Simulation summary

crystal; space group; case; theory; remark; average volume per atom [A^3/atom]; experiment
UV2; #227; +4.5% uniaxial strain along [001]; DFT (r2SCAN); -; 16.3; -
Ir3O8Ru; #71; +1% uniaxial strain along [100]; PET-MAD-S 1.6 (machine-learned potential); -; 10.6; -
Y3GaSe4S2; P1; +1.2% biaxial strain in the (001) plane; DFT (r2SCAN); -; 25.4; -
AgAuIn2Pd2; #156; -; PET-OMat-S (machine-learned potential); -; 18.0; -
Al3Ru4Ti; #63; -; DFT (r2SCAN); -; 13.6; -
CaLaLiIn; P-43m; -; DFT (PBEsol); -; 28.4; -
F6MnNa2; #162; spins ferromagnetic; hybrid DFT (HSE06); -; 12.6; -
Ge2Mn2NbZr; #99; -; PET-OMat-S (machine-learned potential); -; 15.8; -
Ag3V; #139; -; DFT (PBEsol); not the ground state; 16.3; -
CuInPdTi; #216; -; LAK; -; 16.6; -
Cd5OTe4; I-4m2; -; DFT (PBEsol); -; 29.4; -
AgBC4N4; P-43m; -; hybrid DFT (HSE06); -; 19.4; -
Br5ClCrCs2; #107; -; DFT (r2SCAN); -; 33.3; -
Sn4CSi3; Amm2; +1% biaxial strain in the (001) plane; GFN1-xTB (tight binding); -; 23.3; -
Br2PdS6; #2; +1% uniaxial strain along [001]; rev-vdW-DF2; -; 23.5; -
As2Mg2Zn; #72; -3% uniaxial strain along [001]; DFT (PBEsol); -; 19.4; -
NiS2; #58; -; PET-OMat-S (machine-learned potential); -; 15.1; NiS2 (Pa-3): volume = 15.24 Å³/atom (135 K, diffraction)
MnNi4Pt4; #139; -; DFT (PBEsol); -; 12.9; -
IrB2; Pmmn; -; PET-OMat-S (machine-learned potential); -; 9.5; -
ordered BaHf0.75Ti0.25O3; #38; -; DFT (r2SCAN); -; 14.1; -
AsBePSn; #9; -; vdW-DF2; -; 22.9; -
C4H20Cl6Ir2O6; #2; -; r²SCAN+D3(BJ); -; 10.9; -
4H-CSi; -; started as P63mc (form 1); SevenNet-l3i5 (machine-learned potential); -; 10.5; CSi (R3m): volume = 10.33 Å³/atom (diffraction)
Al4As2CdP2S; #6; -0.75% biaxial strain in the (001) plane; hybrid DFT (HSE06); -; 22.0; -